First-principles data

Compound, Space group, Case, Theory, Remark, Result, observed
chalcopyrite ZnSnP2, -, "(1 1 0) surface plane, 4.0 Å thick film", DFT (PBEsol), -, average nearest-neighbor distance 2.355 Å; slab thickness between the outermost nuclei 2.568 Å; closest atom–atom distance 2.302 Å, -
MoW2S6, Cm, -, DFT (r2SCAN), doubtful: it includes the strain energy of another functional's geometry, mixing enthalpy with respect to R3m MoS2 and R3m WS2 -1.821 meV per atom, -
ε-InSe, P-6m2, "sheet, 2 layers", PET-OMAD-S+D3(BJ) (machine-learned potential), -, cleavage energy Ecl 0.51 J m⁻², -
Sb2SeTe2, R3m, "2D form, 2 monolayers", LDA (VWN), -, calculated Eg 0.33 eV, "bulk Sb2SeTe2 (alloy, R-3m): band gap = 0.24 eV (300 K, infrared transmission)"
Ga2AlAs3, Imm2, -, HSE06@PBE, -, calculated lowest direct bandgap 1.699 eV, -
SrSbBi, P4/nmm, -, DFT (r2SCAN), -, density of states within about 0.4 eV of the Fermi energy 0.344 states/eV per atom, -
In3GaSe3S, P3m1, "neutral selenium vacancy (site 1 of 3), 32-atom supercell, elemental reference states", PET-OMat-S+D3(BJ) (machine-learned potential), -, formation energy 2.13 eV, -
ZrTaC2, P4/mmm, "(1 1 0) surface plane, 9.1 Å thick film", DFT (r2SCAN), -, density of states within about 0.2 eV of the Fermi energy 0.203 states/eV per atom, -
B31 NiSi, -, -, revPBE, -, density of states within about 0.2 eV of the Fermi energy 0.291 states/eV per atom, -
ZrPtSi2, Pmn21, -, PET-MAD-S 1.6 (machine-learned potential), -, G_VRH 66.38 GPa; polycrystalline Young's modulus (Hill) 172.7 GPa, -
NbMnP, Pnma, "(010) surface, 7.1 Å film", DFT-LDA, -, magnetic moment per atom 0.41 μB per atom, -
PtAu, P4/mmm, -, CHGNet 0.3.0 (machine-learned potential), -, θD^el 155.0 K, -
Ta2TiC3, Immm, "(001) surface, 18.8 Å film", DFT (PBE), -, calculated Eg 0.00 eV, -
SiGe, I-4m2, "(1 0 0) surface plane, d_slab = 5.9 Å, hydrogen termination", DFT (PBE), -, E_vac − E_CBM 3.24 eV, -
BaSrCuO3, Imm2, "(0 1 0) surface plane, 6.0 Å thick film", DFT (PBEsol), -, calculated Eg 0.00 eV, -
SnGe4Te5, Cm, "(0 1 0) surface plane, 4.2 Å thick film", DFT (PBEsol), -, VBM depth below vacuum 4.41 eV, -